Formula	Space group	Case	observed	Functional	Remark	Result
TaZr4Hf3C4N4	R-3m, No. 166	-	-	r²SCAN	-	ρ 10.14 g/cm^3; decomposition energy ΔEd (compound minus competing phases) 8 meV per atom; E_coh 7.71 eV per atom; density of states at the Fermi level 0.25 per eV per atom
Tl2S	Cmce	-	Tl2S (R3): volume 28.91 Å³/atom (diffraction)	r²SCAN+rVV10	-	mean atomic volume 30 Å³ per atom
Ru2Sm3Ge4	C2/m, No. 12	-	-	r²SCAN	-	shear modulus 53 GPa; elastic modulus 136 GPa
Li2MgB4C4	C2/c	-	-	HSE	-	calculated Eg 1.9 eV
Zr30NiIn4CBi18(10-12) surface	P31m, No. 157	no spin	-	r²SCAN	-	surface energy per unit area 1.2 J m⁻²
GaNaSe2(110) surface	I-42d, No. 122	-	-	r²SCAN	-	surface energy per unit area 0.4 J m⁻²
Ga2Nd2SrO7	Cc, No. 9	-	-	r²SCAN	4f levels left out	calculated Eg (direct) 4.24 eV
Ta3GaAg3KO12	P2_1/m, No. 11	-	-	r²SCAN	-	B0 192 GPa